Calculated properties

Q: What does HSE06@PBE give for a sheet of Mo2Te3S (+2.4% biaxial strain in its plane) (remark: doubtful)?
A: The ionization potential is 4.89 eV.

Q: What does PET-OMat-S (machine-learned potential) give for Cu4InBi (#187)?
A: The volume is 17.1 Å³ per atom.

Q: What does PBEsol give for MgZnO2 (P3m1) (+1.5% uniaxial strain along [0001]) (remark: without LO-TO splitting)?
A: The top optical phonon is 531 cm⁻¹.

Q: What does PBE give for PtNi3Ti2Si2 (#6) (uniaxial strain ε = -1.2% along [001])?
A: The volume is 13.2 Å³ per atom.

Q: What does LDA give for Mg3Al2N4 (#15) ((100) biaxial strain, ε_∥ = +3%, ε_⊥ = 0)?
A: The mean electron mass is 0.24 electron masses.

Q: What does PBE give for Y2Fe3Co4C3 (#191)?
A: The net moment is 0.46 μB per atom.

Task: estimate the GW (G₀W₀@PBE) result for MgSiN2 (R3m).
Answer: computed band gap 3.16 eV
In experiments on MgSiN2 (wurtzite-type superstructure, orthorhombic, Pna21), the band gap is 5.6 eV (powder, X-ray absorption and emission spectroscopy).

Task: estimate the MS2 result for In2PSb (P3m1).
Answer: computed band gap 0.00 eV

Task: estimate the rev-vdW-DF2 result for PbSiPAs (R3m) (at 4 GPa).
Answer: mean Fermi velocity 10.42 10⁵ m/s

Task: estimate the PBE result for ZrO2 (P42/nmc) (+1.5% biaxial strain in the (110) plane).
Answer: energy relative to the unstrained cell 4.998 meV/atom and mean in-plane stress, positive in tension 4.849 GPa

Task: estimate the PBE result for a nanosheet of NbSn2SSe5 (remark: doubtful).
Answer: work function 5.34 eV

Task: estimate the PET-MAD-S 1.6 (machine-learned potential) result for GeSi4C5 (#44).
Answer: bulk modulus 201 GPa

Task: estimate the GFN1-xTB (tight binding) result for SnSi5C6 (#8) (uniaxial strain ε = +1.5% along [001]).
Answer: volume 11.7 Å³ per atom

Task: estimate the PBEsol result for VFeNi6 (#65).
Answer: net moment 0.59 μB per atom

Task: estimate the PBEsol result for CrZrCN (P4/mmm) (on the lattice of VZrCN).
Answer: computed band gap 0.00 eV

Q: What does PBE give for LiPt2CuO6 (#155)?
A: The energy of formation is -0.66 eV per atom.

Q: What does PET-OMAD-S (machine-learned potential) give for Pb3NBi (Pm-3m)?
A: The volume is 25.6 Å³ per atom.

Task: estimate the PW91 result for MnP-type PdSn.
Answer: density of states within about 0.2 eV of the Fermi level 0.240 states/eV per atom

Q: What does PBEsol give for a nanosheet of Sc2SeTe2 (remark: doubtful)?
A: The electron affinity is 4.79 eV.

Task: estimate the TPSS result for CoCu (Pmmn) (on the lattice of PtCu) (remark: doubtful).
Answer: mean Fermi velocity 2.802 10⁵ m/s

Q: What does PBE give for MnGa4 (#229) (uniaxial strain ε = +1.5% along [111])?
A: The net moment is 0.00 μB per atom.

Task: estimate the PBEsol result for Na2SrV4O12 (#125) (uniaxial strain ε = -3% along [110]).
Answer: lattice constant a 10.44 Å, lattice constant c 5.049 Å, density 3.196 g/cm³, mean distance to the nearest neighbour 1.806 Å, shortest distance from V to its first shell of neighbours 1.651 Å and longest distance from V to its first shell of neighbours 1.797 Å
In experiments on unstrained Na2SrV4O12 (P4/nbm), a = 10.634, c = 4.962 Å (powder diffraction).

Task: estimate the HSE06@PBE result for cubic LaAlO3 (#221) ((001)-plane biaxial strain: -1.5%).
Answer: computed smallest direct gap 5.134 eV
In the lab, unstrained LaAlO3 (perovskite, R-3c) shows a band gap of 5.6 eV.

Q: What does PBEsol give for BaSrHf2O6 (#123)?
A: The lattice constant a is 4.121 Å, the lattice constant c is 8.241 Å, the density is 8.044 g/cm³ and the mean distance to the nearest neighbour is 2.223 Å.

Q: What does PBE give for Ag3Cu3N2 (P-4m2) (remark: without LO-TO splitting)?
A: The top optical phonon is 690 cm⁻¹.

Task: estimate the PBE result for Sn2PbSi5 (Pm) (+3.6% biaxial strain in the (001) plane).
Answer: longest distance from Pb to its first shell of neighbours 2.931 Å and strain normal to the (001) plane -1.559 %

Task: estimate the r²SCAN+D3(BJ)-ATM result for DyZnTl (P63/mmc).
Answer: volume 22.8 Å³ per atom

Q: What does LDA give for MgCd2Zn3O6 (P3m1) (+1% biaxial strain in the (0001) plane)?
A: The lattice constant a is 3.304 Å, the lattice constant c is 16.09 Å, the density is 5.908 g/cm³, the mean distance to the nearest neighbour is 1.968 Å, the longest distance from O to its first shell of neighbours is 2.173 Å and the strain normal to the (0001) plane is -1.022 %.

Q: What does MACE-MPA-0 (machine-learned potential) give for Pb2ZrTiO6 (Pmm2) (remark: doubtful: it relaxed to a cell whose proportions differ from the given one's by over 8%)?
A: The shear modulus (Hill average) is 24.02 GPa, the Young's modulus (Hill average) is 64.01 GPa, the Poisson's ratio (Hill average) is 0.332, the longitudinal speed of sound in a polycrystal is 3.614 km/s, the transverse speed of sound in a polycrystal is 1.811 km/s and the elastic Debye temperature is 246.8 K.
As measured, PbZr0.5Ti0.5O3 (alloy) has a shear modulus of 30 GPa (ceramic, sample possibly porous).

Q: What does PET-OMat-S (machine-learned potential) give for hexagonal GaN (uniaxial strain ε = -2% along [1-100])?
A: The lowest optical phonon at the zone centre (negative if imaginary) is 139.9 cm⁻¹.

Task: estimate the Tersoff (force field) result for Ge4Si (#74) ((001)-plane biaxial strain: +3%).
Answer: volume 22.9 Å³ per atom

Task: estimate the PBE result for face-centered cubic Mo.
Answer: density of states within about 0.2 eV of the Fermi level 1.313 states/eV per atom and mean Fermi velocity 5.311 10⁵ m/s